DFT results

compound & symmetry & case & measured & functional & remark & result \\
\hline
GaSb-based alloy (AlSb fraction: 40%, dopant: Be, doping level: 10^19.65/cm³, growth temp.: 700 °C, anion share: 0.5) & - & - & - & HSE (33% exact exchange) defect energies in mass action & - & log10 of the holes per cm³ 19.65; log10 of the compensating charge per cm³ 14.84; log10 of the solubility per cm³ 19.49; supersaturation 0.0686 eV \\
AcBO3 & P21/m & (110) slab & - & r2SCAN+rVV10 & - & surface energy 0.80 J/m2 \\
LaPtGe2 & Immm & (103) surface & - & DFT (r2SCAN) & - & surface energy 1.01 J/m2 \\
SnSe, doped with 10^20.1 cm⁻³ Na, grown at 500 °C with anion share 1 & - & - & - & VASP (PBEsol with hybrid band edges) & in holes, at the solubility limit & log10 of the doping limit per cm³ 20.05 \\
Si: the Si(001) surface with 2 B, 1 P and 2 H added, and 2 Si removed, structure dfd3c9 & - & - & - & our DFT code (PBEsol) & - & energy from the start -0.28 eV \\
HfO2: monoclinic HfO2 with 1 N and 1 O added, in charge state −1, structure 4303bb & - & - & - & DFT (r2SCAN) & - & energy from the start -0.47 eV \\
Pd8Sb & I4/mmm & - & - & DFT (r2SCAN) & - & density 11.65 g/cm³; energy above competing phases 1 meV/atom; cohesive energy 4.14 eV/atom; states at Fermi level 0.99 per eV per atom \\
gamma-InSe & R3m & - & density = 5.59 g/cm³ (rhombohedral) & r2SCAN+rVV10 & - & density 5.47 g/cm³; energy above competing phases -42 meV/atom; cohesive energy 3.33 eV/atom \\
LiSi8BO18 & P1 & - & - & DD-r2SCANH & - & calculated band gap 10.18 eV \\
SrMo2N3 & R3m & (0001) surface, another cut & - & r2SCAN+rVV10 & - & surface energy 3.21 J/m2 \\
Al8As9Hg & I-4m2 & - & - & DFT (r2SCAN) & - & formation energy -0.49 eV/atom \\
Ba2ClCuO2 & R-3m & - & volume = 24.99 Å³/atom (diffraction) & r2SCAN+rVV10 & - & volume 24.6 Å³/atom \\
Ni2Sb2Sr & I4/mmm & (001) slab, nonmagnetic calculation & - & r2SCAN+rVV10 & - & work function 2.48 eV \\
half-Heusler RuSbV & - & - & - & r2SCAN+rVV10 & - & bulk modulus 181 GPa; shear modulus 55 GPa; Young's modulus 149 GPa \\
Li7O2I3 & I4/mmm & - & - & DD-r2SCANH with spin-orbit coupling & - & calculated band gap 6.33 eV \\
PTcTi & P-62m & (11-21) slab & - & RPBE & - & barrier to splitting gaseous N2 in RPBE 0.68 eV; barrier to splitting adsorbed N2 in RPBE 0.91 eV; transition-state energy for splitting N2 in RPBE 0.68 eV; adsorption energy of whole N2 in RPBE -0.23 eV \\